When As2Ga2InN in P3m1, #156 is calculated with r2SCAN, the V/N is 21 Å3/atom.
When Al7As2PSb4 in R3m, #160 (pressure: 4 GPa) is calculated with r2SCAN, the hole conductivity effective mass (directional harmonic mean) is 0.301 m_e.
We ran r2SCAN+SOC on rutile vanadium dioxide in P42/mnm, #136 (ε_[110] = -1.5%, uniaxial) and found that its density of states within about 0.2 eV of the Fermi energy is 0.461 states/eV per atom, its largest single-site spin moment (m_max) is 1.130 Bohr magnetons and its max. abs. orbital moment on a single atom is 0.023 Bohr magnetons.
When SrLaGaO4 in I4mm (on the lattice of SrLaAlO4) is calculated with PBEsol, the ε(0) is 23. Experimentally, unstrained SrLaGaO4 (tetragonal, I4/mmm) has a static permittivity of 22 (approximate).
When MgPb2S4Zn in Pm, #6 (lattice fixed to that of Pb2MgZnSe4) is calculated with MS2 (remark: doubtful: a control may not isolate what it is meant to, or may not be quite as described), the calculated E_g is 2.2 eV.
When O8Ti3V in Immm, #71 ((100) in-plane biaxial strain of -1.5%) is calculated with PBEsol, the V/N is 10 Å3/atom.
When anatase (titania) (sheared by +0.75% between the [001] and [110] axes) is calculated with DD-RSH-CAM, the calculated E_g is 4.6 eV. As measured, unstrained TiO2 (anatase, I41/amd) has a band gap of 3.2 eV.
When HfGeO4 in Cmmm (-3.6% biaxial strain in the (100) plane) is calculated with PBEsol, the median of the energy distribution of optical transitions is 9.624 eV, the E(ε) − E(0) is 53.67 meV/atom and the mean in-plane stress σ_∥ (positive = tensile) is -23.08 GPa.
We ran HSE06 on As3BiPu4 in Pm-3m, #221 and found that its density of states within about 0.2 eV of the Fermi energy is 1.054 states/eV per atom, its electron spin polarization in an energy window around E_F is 99.09 % and its largest single-site spin moment (m_max) is 4.945 Bohr magnetons.
We ran Stillinger-Weber (force field) on Cd5HgS3Te3 in Cm, #8 ((001) in-plane biaxial strain of +0.8%) and found that its E(ε) − E(0) is 0.925 meV/atom and its mean in-plane stress σ_∥ (positive = tensile) is 0.640 GPa.
We ran HSE06 on GeO8Sn2Zn2 in C2/m, #12 and found that its calculated min. direct gap is 3.449 eV.
We ran r2SCAN on FeRu6W in P4/mmm, #123 (remark: not the ground state) and found that its E_form is 0.1 eV atom⁻¹.
When Co4MoPt in F-43m, #216 is calculated with MACE-MPA-0 (machine-learned potential), the lowest optical phonon frequency at Γ (imaginary shown as negative) is 41.18 1/cm.
When B1 zirconium monocarbide is calculated with MACE-MPA-0 (machine-learned potential), the V/N is 13 Å3/atom. Experiment gives ZrC (Fm-3m) a volume of 12.98 Å³/atom (298 K, diffraction).
When Co6MgTa in P4/mmm, #123 is calculated with r2SCAN (remark: without LO-TO splitting), the ω_max(Γ) is 371 1/cm.
When CoFe3Ni12 in P4/mmm, #123 is calculated with r2SCAN+rVV10, the E_form is -0.1 eV atom⁻¹.